compound & space group & experiment & functional & calculated band gap [eV] \\
\hline
IrSc$_3$O$_7$ & C222$_1$ & - & HSE06 & 1.6 \\
Ba5Ga6O14 & Cmc21 & - & HSE06 & 4.6 \\
Ni$_8$PbTl$_7$Na$_8$F$_{48}$ & P312 & - & HSE06 & 1.5 \\
GeI$_2$F$_2$ & C2/c & - & HSE06 & 3.6 \\
Zn3AlAsS3 & R3m & - & r²SCAN & 1.7 \\
Ru$_{18}$Sc$_{26}$Li$_9$ & P4mm & - & MS2 & 0.0 \\
PdK$_2$C$_2$ & P$\bar{3}$m1 & optical gap = 2.55 eV (at the absorption edge's inflection point, at an unstated temperature, by diffuse reflectance, on a powder) & r²SCAN & 1.6 \\
InRb$_3$As$_2$ & Ibam & - & G0W0 with spin-orbit coupling & 1.3 \\
Cd$_2$HgTe$_3$ & Cc & - & HSE06 & 1.0 \\
TiTaSbO6 & Cc & - & HSE06 & 3.7 \\
HfBa$_2$O$_4$ & I4/mmm & - & evGW0 & 5.5 \\
CuLaBaS$_3$ & Pnma & - & HSE06 & 1.9 \\